{"formula": "BeZnSnSiP4", "sg": "I-4", "case": "on the lattice of BeCdSnSiP4", "xc": "DFT-PBEsol", "calculated smallest direct gap [eV]": 1.344}
{"formula": "Bi2In2S5O", "sg": "P1", "case": "-0.75% biaxial strain in the (010) plane", "xc": "DFT-HSE06", "calculated smallest direct gap [eV]": 2.437}
{"formula": "CsRbTl2Hg2S4", "sg": "P2", "case": "+1% biaxial strain in the (001) plane, other dimensions held", "xc": "DFT-HSE06", "calculated smallest direct gap [eV]": 2.276}
{"formula": "Ba2H3Br", "sg": "P-3m1", "case": "+1.5% shear strain between [11-20] and [1-100]", "xc": "GW (G₀W₀@PBE)", "calculated smallest direct gap [eV]": 3.841}
{"formula": "Mg3ZnO4", "sg": "R-3m", "xc": "DFT-r2SCAN", "calculated smallest direct gap [eV]": 4.140}
{"formula": "Al2BP2As", "sg": "P3m1", "xc": "TASK", "calculated smallest direct gap [eV]": 1.845}
{"formula": "stannane (SnH4)", "sg": "C2/c", "case": "at 8 GPa", "xc": "DFT-HSE06", "calculated smallest direct gap [eV]": 4.566}
{"formula": "BaScS2F", "sg": "P4/mmm", "xc": "DFT-r2SCAN", "calculated smallest direct gap [eV]": 1.980}
{"formula": "LiIrSe2", "sg": "R-3m", "case": "-3% biaxial strain in the (11-20) plane", "xc": "DFT-HSE06", "calculated smallest direct gap [eV]": 1.718}
{"formula": "Mg2LaTaO6", "sg": "R-3", "xc": "DFT-HSE06", "calculated smallest direct gap [eV]": 5.973}
{"formula": "Ca3CdO4", "sg": "Pmmm", "xc": "M06", "calculated smallest direct gap [eV]": 4.770}
{"formula": "ordered Sn0.25Ge0.75Se0.75Te0.25", "sg": "Pm", "case": "-2.4% biaxial strain in the (001) plane", "xc": "DFT-HSE06", "calculated smallest direct gap [eV]": 0.773}
{"formula": "hafnium trisulfide (HfS3)", "sg": "P21/m", "case": "+3.6% shear strain between [100] and [010]", "xc": "r2SCANh", "calculated smallest direct gap [eV]": 1.906, "measured": "HfS3 (monoclinic ZrSe3-type, P21/m): smallest direct gap = 2.3 eV (nanostructure, UV-vis-NIR absorption)"}
{"formula": "SrNiF6", "sg": "R-3", "case": "on the lattice of CaNiF6", "xc": "PBEsol+U", "calculated smallest direct gap [eV]": 2.352}
{"formula": "Cs2Al2P2S", "sg": "C2/m", "case": "-2% biaxial strain in the (001) plane", "xc": "HSE12s+SOC", "calculated smallest direct gap [eV]": 2.724, "strain energy per atom [meV per atom]": 6.132, "mean in-plane stress σ∥ (positive = tensile) [GPa]": -1.820}
{"formula": "AlBN2", "sg": "Pm", "case": "+2% uniaxial strain along [100]", "xc": "DFT-HSE06", "calculated smallest direct gap [eV]": 4.276}
{"formula": "SnGe2S5Te", "sg": "P1", "case": "on the lattice of Hf2SnS5Te", "xc": "r2SCAN+SOC", "calculated smallest direct gap [eV]": 0.580}
{"formula": "Ti2Sn3S7Se3", "sg": "P3m1", "case": "-0.75% uniaxial strain along [11-20]", "xc": "revPBE0", "remark": "doubtful: the cells may differ in a second way, such as a distortion that only some of them made, so their differences needn't come from the stated change", "calculated smallest direct gap [eV]": 1.607}
{"formula": "aluminum monoxycarbide (Al2CO)", "sg": "I-42d", "xc": "evGW0@r2SCAN", "calculated smallest direct gap [eV]": 3.711}
{"formula": "zinc orthotitanate (Zn2TiO4)", "sg": "P-3m1", "xc": "CAM-B3LYP", "calculated smallest direct gap [eV]": 7.916, "measured": "Zn2TiO4 (cubic inverse spinel, Fd-3m): optical gap = 3.56 eV (direct Tauc plot, phase assigned within multiphase powder, diffuse reflectance Tauc plot)"}
{"formula": "Cd3Zn3SeTe5", "sg": "P3m1", "case": "+3% uniaxial strain along [0001]", "xc": "GLLB-SC", "calculated smallest direct gap [eV]": 0.611}
{"formula": "BaHfBi2O8", "sg": "C2/m", "xc": "HISS", "calculated smallest direct gap [eV]": 2.771}
{"formula": "ordered Zr0.75Ti0.25O2", "sg": "P-43m", "xc": "DFT-HSE06", "calculated smallest direct gap [eV]": 5.168}
{"formula": "GaAl2Sb3", "sg": "P3m1", "case": "at 4 GPa", "xc": "DFT (LDA)", "calculated smallest direct gap [eV]": 0.841}
{"formula": "AlB3As4", "sg": "R3m", "xc": "DFT-HSE06", "calculated smallest direct gap [eV]": 1.664}
{"formula": "ordered Ga0.5Al0.5N", "sg": "Pmmn", "case": "at 2 GPa", "xc": "HSEsol", "calculated smallest direct gap [eV]": 3.810}
{"formula": "K2AlH5", "sg": "P4/mmm", "xc": "DFT-HSE06", "calculated smallest direct gap [eV]": 3.707}
{"formula": "ScGaSb2S6", "sg": "Pm", "xc": "DFT-HSE06", "calculated smallest direct gap [eV]": 1.608}
{"formula": "NS2O", "sg": "P-1", "xc": "HSE06+D3(BJ)", "calculated smallest direct gap [eV]": 3.377}
{"formula": "GaAlAsSb", "sg": "P3m1", "case": "-3.6% biaxial strain in the (0001) plane, other dimensions held", "xc": "DFT-HSE06", "calculated smallest direct gap [eV]": 1.197}
{"formula": "LaYCu2S4", "sg": "P-3m1", "case": "+1.5% biaxial strain in the (11-20) plane", "xc": "M11", "calculated smallest direct gap [eV]": 8.127}
{"formula": "ordered Sc0.5Ga0.5N", "sg": "Pmc21", "xc": "DSH", "calculated smallest direct gap [eV]": 4.002}